First-principles data

Compound; Symmetry; System; lab value; Theory; Remark; Result
TiCu; P-6m2; -; TiCu (amorphous): Young's modulus 98.6 GPa (metallic glass); EAM (force field); doubtful: it relaxed to a cell whose proportions differ from the given one's by over 8%; "Voigt–Reuss–Hill shear modulus 33.45 GPa; VRH-averaged elastic modulus E 89.95 GPa; single-crystal elastic constant C11 137.2 GPa; single-crystal elastic constant C12 93.71 GPa; single-crystal elastic constant C13 55.72 GPa; single-crystal elastic constant C33 184.4 GPa"
Ga4SeS3; P3m1, trigonal; -; -; r2SCAN+D3(BJ); doubtful: it includes the strain energy of another functional's geometry; ΔH_f -0.79 eV/atom
Ag2BiSbO6; R3; -; -; MACE-MPA-0 (machine-learned potential); doubtful: it relaxed to a cell whose proportions differ from the given one's by over 8%; frequency of the lowest Γ-point optical mode (negative values denote imaginary frequencies) 55.24 cm-1
cubic perovskite CaSnO3; Pm-3m; at 10 GPa; CaSnO3 (Pnma) at ambient pressure: band gap 4.4 eV (powder, diffuse reflectance); WC; -; calculated bandgap 2.39 eV
GaAlP2 (gallium aluminum phosphide); P-4m2, tetragonal; -1.2% equibiaxial strain in (110); -; DFT (PBEsol); -; strain along the (110) plane normal 1.154 %
WMoSe4 (tungsten molybdenum selenide); -; 2D form; -; DFT (PBEsol); -; E_vac − E_CBM 3.69 eV
InTe (indium telluride); -; 2D form; -; PW91; -; E_vac − E_CBM 4.09 eV
Pb4SSe3; Imma, orthorhombic; -; -; HSE06 hybrid DFT; -; calculated bandgap 0.68 eV
CuGaCl4 (copper gallium chloride); Cmmm, orthorhombic; P = 4 GPa; CuGaCl4 (P-42c) at ambient pressure: volume 24.90 Å³/atom (288 K, diffraction); rev-vdW-DF2; -; cell volume per atom 19.5 A^3/atom
In6TeS2Se3; -; 2D form; -; DFT (PBE); doubtful; VBM depth below vacuum 5.87 eV
Ti3SeS2; Cm, monoclinic; +0.8% [100] uniaxial strain; -; DFT (PBEsol); doubtful; DOS within ~0.2 eV of E_F 0.188 states/eV per atom
ZnInSiN3; Cc, monoclinic; -; -; GW (G₀W₀@PBE); -; calculated minimum direct band gap 2.983 eV
HfTaNbSe6 (hafnium tantalum niobium selenide); P3m1, trigonal; -; -; DFT-LDA; doubtful: it includes the strain energy of another functional's geometry; ΔH_f -0.96 eV/atom
FeNi3B2 (iron nickel boride); Fmm2, orthorhombic; -; -; DFT-LDA; -; "DOS within ~0.2 eV of E_F 0.822 states/eV per atom; spin polarisation of the electronic states near the Fermi level -27.81 %; maximum site-projected spin moment 1.639 μ_B"
MgCoC (magnesium cobalt carbide); P6222, hexagonal; -; -; DFT (PBE); -; maximum site-projected spin moment 0.000 μ_B
AuBiTe2 (gold bismuth telluride); P3m1, trigonal; -; -; DFT (PBEsol); -; "DOS within ~0.2 eV of E_F 0.289 states/eV per atom; average Fermi velocity 4.773 10⁵ m/s"